With SOGGA11, we obtain for BaSn<sub>2</sub> in P6/mmm an average DOS within approximately ±0.2 eV of the Fermi level of 0.598 states/eV per atom, a single-crystal elastic constant C11 of 40.61 GPa, a single-crystal elastic constant C12 of 45.52 GPa, a single-crystal elastic constant C13 of 9.18 GPa, a single-crystal elastic constant C33 of 32.68 GPa and a single-crystal elastic constant C44 of 15.23 GPa.
Calculations on Ti<sub>2</sub>CoPd<sub>2</sub>Si<sub>4</sub> in P-3m1 (+0.8% uniaxial strain parallel to [11-20]) with v2-sregTM yield an average DOS within approximately ±0.2 eV of the Fermi level of 0.601 states/eV per atom.
Calculations on Zr<sub>8</sub>V in I4/mmm with DFT-r2SCAN (remark: not the ground state; doubtful) yield an average DOS within approximately ±0.2 eV of the Fermi level of 1.513 states/eV per atom.
With DFT-r2SCAN, we obtain for Hf<sub>2</sub>TiRu in P4/mmm ((001)-plane biaxial strain: +1.5%, cell clamped out of plane) an average DOS within approximately ±0.2 eV of the Fermi level of 1.227 states/eV per atom, a mean Fermi speed of 2.905 10⁵ m/s, an energy difference ΔE with respect to the unstrained lattice of 8.568 meV atom⁻¹ and an avg. in-plane stress (+ = tension) of 5.166 GPa.
Calculations on MoNi4 in I4/m with rMS-RPBEl yield an average DOS within approximately ±0.2 eV of the Fermi level of 1.027 states/eV per atom.
With SCAN, we obtain for BaMg<sub>2</sub>Au<sub>2</sub> in I4/mmm an average DOS within approximately ±0.2 eV of the Fermi level of 0.433 states/eV per atom.
In the lab, unstrained LaMnGe (P4/nmm) shows an ordered moment of 2.41 μB (for Mn, 280 K, neutron powder diffraction). With r²SCAN+SOC, we obtain for LaMnGe in P4/nmm (+1% uniaxial strain parallel to [001]) an average DOS within approximately ±0.2 eV of the Fermi level of 0.911 states/eV per atom, a largest on-site spin moment of 3.458 μB and a largest single-atom μ<sub>orb</sub> (magnitude) of 0.003 μB.
With DFT-r2SCAN, we obtain for U<sub>2</sub>Nb in P6/mmm an average DOS within approximately ±0.2 eV of the Fermi level of 1.411 states/eV per atom and a mean Fermi speed of 2.408 10⁵ m/s.
Calculations on TaTiCo<sub>2</sub> in P4/mmm with DFT-PBEsol yield an average DOS within approximately ±0.2 eV of the Fermi level of 1.412 states/eV per atom and a mean Fermi speed of 3.144 10⁵ m/s.
Calculations on Cu<sub>6</sub>Ga in R-3m with r²SCAN+SOC yield an average DOS within approximately ±0.2 eV of the Fermi level of 0.297 states/eV per atom.
Calculations on RuCo3Ag in R3m with DFT-PBEsol yield an average DOS within approximately ±0.2 eV of the Fermi level of 1.177 states/eV per atom, a spin polarization around the Fermi energy of -34.31 % and a largest on-site spin moment of 1.687 μB.
Calculations on MnFe<sub>3</sub>Pd<sub>3</sub>Ni in Pmm2 ((001)-plane biaxial strain: +1.6%) with DFT-PBEsol (remark: doubtful: the average over energy may be far from the value at the Fermi level itself, and can even change the other way) yield an average DOS within approximately ±0.2 eV of the Fermi level of 0.703 states/eV per atom.
With DFT (LDA), we obtain for SnSi<sub>4</sub>C<sub>3</sub>Ge<sub>2</sub> in Imm2 an average DOS within approximately ±0.2 eV of the Fermi level of 0.168 states/eV per atom.
With r²SCAN+SOC, we obtain for Hf<sub>2</sub>SnO in Fdd2 (2 GPa) an average DOS within approximately ±0.2 eV of the Fermi level of 0.235 states/eV per atom.
Calculations on ordered Sn<sub>2.5</sub>Si<sub>0.5</sub>Pb<sub>2</sub> in Cm with optB88-vdW yield an average DOS within approximately ±0.2 eV of the Fermi level of 0.188 states/eV per atom.
With DFT-PBEsol, we obtain for YZr<sub>2</sub>Rh<sub>4</sub>Zn in R-3m an average DOS within approximately ±0.2 eV of the Fermi level of 0.711 states/eV per atom.
With DFT-PBEsol, we obtain for Sc<sub>2</sub>SbSe in R-3m an average DOS within approximately ±0.2 eV of the Fermi level of 0.482 states/eV per atom, a mean Fermi speed of 4.838 10⁵ m/s, a Voigt–Reuss–Hill shear modulus of 45.85 GPa, a Young's modulus (Voigt–Reuss–Hill average) of 115.3 GPa, a single-crystal elastic constant C11 of 133.1 GPa and a single-crystal elastic constant C12 of 39.28 GPa.
With DFT (LDA), we obtain for MnNi<sub>6</sub>Ga in P4/mmm (-2.4% uniaxial strain parallel to [001]) an average DOS within approximately ±0.2 eV of the Fermi level of 1.251 states/eV per atom, a spin polarization around the Fermi energy of 11.22 % and a largest on-site spin moment of 2.686 μB.
With DFT-HSE06, we obtain for Ni2In-type MnNiSi (3 GPa) an average DOS within approximately ±0.2 eV of the Fermi level of 0.251 states/eV per atom, a spin polarization around the Fermi energy of -21.92 % and a largest on-site spin moment of 4.006 μB.
With SOGGA, we obtain for K2NaUF6 in Fm-3m (remark: doubtful) an average DOS within approximately ±0.2 eV of the Fermi level of 0.931 states/eV per atom and a spin polarization around the Fermi energy of 94.09 %.
With DFT-PBEsol, we obtain for Nb<sub>2</sub>Ru<sub>5</sub>Co in Pmmm an average DOS within approximately ±0.2 eV of the Fermi level of 1.091 states/eV per atom.
Calculations on Hf<sub>2</sub>Sn in I4/mmm with DFT (LDA) (remark: doubtful: the average over energy may be far from the value at the Fermi level itself, and can even change the other way) yield an average DOS within approximately ±0.2 eV of the Fermi level of 0.510 states/eV per atom.
Calculations on Zn<sub>4</sub>NiCuGa<sub>2</sub> in P4/mmm with HSEsol (remark: doubtful) yield an average DOS within approximately ±0.2 eV of the Fermi level of 0.216 states/eV per atom.
With DFT (LDA), we obtain for Co<sub>2</sub>Ni<sub>2</sub>Cu<sub>3</sub> in Imm2 an average DOS within approximately ±0.2 eV of the Fermi level of 1.147 states/eV per atom, a spin polarization around the Fermi energy of -68.01 % and a largest on-site spin moment of 1.533 μB.